DFT results

AuRa2O4 (No. 139) was studied in r²SCAN, where its total magnetic moment per atom equals 0.00 Bohr magnetons per atom. Within r²SCAN+rVV10, MgGa4 (P-3m1) is found to have an average volume per atom of 18.4 Å³ per atom. Within HSE06, Sc2PbTe4 (No. 62) is found to have a total magnetic moment per atom of 0.00 Bohr magnetons per atom. Within Meep, on r²SCAN+U with the gap of HSE06, CdCu2O4 (No. 88) is found to have a wire-grid polarizer extinction ratio at 365 nm of 28.0 dB and a wire-grid polarizer transmittance at 365 nm of 64 %. Within strained cells' levels (r²SCAN, without spin-orbit coupling), rock-salt PbTe is found to have a deformation potential constant for holes of 2.8 eV. Within HSE06, Al2MgSe4 (No. 121) is found to have a calculated minimum direct energy gap of 3.19 eV. Within r²SCAN, a (102)-oriented surface of In2MgSiP4 (No. 121) is found to have a specific surface energy of 0.80 J/m^2. Bi3Li4 (No. 71) was studied in LDA, where its total magnetic moment per atom equals 0.00 Bohr magnetons per atom. Within r²SCAN, V2GaO4 (No. 141) is found to have an average volume per atom of 10.4 Å³ per atom. PtMn2O6 (No. 58) was studied in r²SCAN+U, where its modulus of rigidity (G) equals 108 GPa and its Young's modulus E equals 280 GPa. PtGeO4 (No. 10) (temperature: 300) was studied in Boltzmann equation in r²SCAN, where its lattice thermal conductivity (κ_xx + κ_yy + κ_zz)/3 at 300 K (r2SCAN, BTE) equals 32.25 W/(m K), its minimum over directions of the lattice thermal conductivity κ_l at 300 K from r2SCAN Boltzmann transport equals 23.86 W/(m K), its κ_ph anisotropy ratio (max/min, 300 K, r2SCAN-BTE) equals 1.97, its mean relative spectral width of the phonon modes at 300 K from Boltzmann transport theory at the r²SCAN level equals 1.00 % and its fraction of the phonon thermal conductivity carried by interband tunneling at 300 K (r2SCAN BTE) equals 1.00 %. La2NiO4 (P42/ncm) was studied in r²SCAN+U, where its bulk elastic modulus equals 137 GPa. Within r²SCAN+U, Nb4Cu2O11 (No. 4) is found to have a modulus of rigidity (G) of 55 GPa. Y3Ge6N11 (No. 100) was studied in r²SCANh, where its average volume per atom equals 13.4 Å³ per atom. When RbCl (Fm-3m) is measured, the highest zone-centre phonon is 118 cm⁻¹ (film, far-infrared transmission). RbCl (No. 194) was studied in r²SCAN, where its ω_max(Γ) without LO-TO splitting equals 159 cm⁻¹, its strongest IR peak intensity normalized to the sum of all IR intensities equals 64 %, its I_IR of the most intense line equals 97 km/mol per formula unit, its volume-normalized sum of all IR mode intensities equals 2.12 km/mol per Å³ and its frequency of the most intense IR-active mode equals 116 cm⁻¹. Within r²SCAN, BaI2O6 (No. 205) is found to have an orientation-averaged dn/dp of 112.55 10⁻³ per GPa, a max. stress optical coefficient (SOC) of 80.53 per TPa, a max. AOFM for longitudinal acoustic waves of 267.41 10⁻¹⁵ s³/kg and a Brillouin figure (n⁷p²/ρv)_max of 918.8 10⁻⁹ m² s/kg. V6B14O25NI (No. 146) was studied in r²SCAN+U, where its average volume per atom equals 9.8 Å³ per atom. Sn3HfO8 (No. 47) was studied in r²SCAN, where its calculated minimum direct energy gap equals 2.36 eV. Experimentally, Nb2O5 (phase not stated) has a formation enthalpy of -455.2 kcal/mol (298 K, combustion calorimetry). B-Nb2O5 (No. 15) was studied in r²SCAN, where its formation enthalpy equals -2.89 eV/atom. Within HSEsol, Sn6Ag3Ir5Ta2Zr6Ge2 (No. 217) is found to have a formation enthalpy of -0.70 eV/atom. BaY4Ge3Si2O17 (P21/m) was studied in HSE06, where its average volume per atom equals 14.0 Å³ per atom. Within r²SCAN+rVV10, Ba2Ge4Te3Se7 (No. 155) (temperature: 300) is found to have a phonon thermal conductivity κ_ph in the direction where it is highest, from the Boltzmann equation with r2SCAN at 300 K of 0.24 W/(m K), an isotopically pure average lattice thermal conductivity at 300 K (r2SCAN, BTE) of 0.24 W/(m K), a four-phonon scattering rate of heat-carrying phonons normalized to their total rate at 300 K (Boltzmann equation, r2SCAN functional) of 22.1 %, a phonon MFP at 50% of cumulative κ_L at 300 K from the Boltzmann transport equation with r2SCAN of 2.0 nm, a κ_L along a at 300 K (BTE, r2SCAN) of 0.24 W/(m K) and a b-axis lattice thermal conductivity at 300 K from the Boltzmann transport equation with r2SCAN of 0.24 W/(m K). rhombohedral LaAlO3 (R-3c) (temperature: 600) was studied in r²SCAN, where its r2SCAN BTE lattice thermal conductivity along c at 600 K equals 6.09 W/(m K). MgSnO2 (Pca21) was studied in r²SCAN+rVV10, where its average volume per atom equals 15.9 Å³ per atom.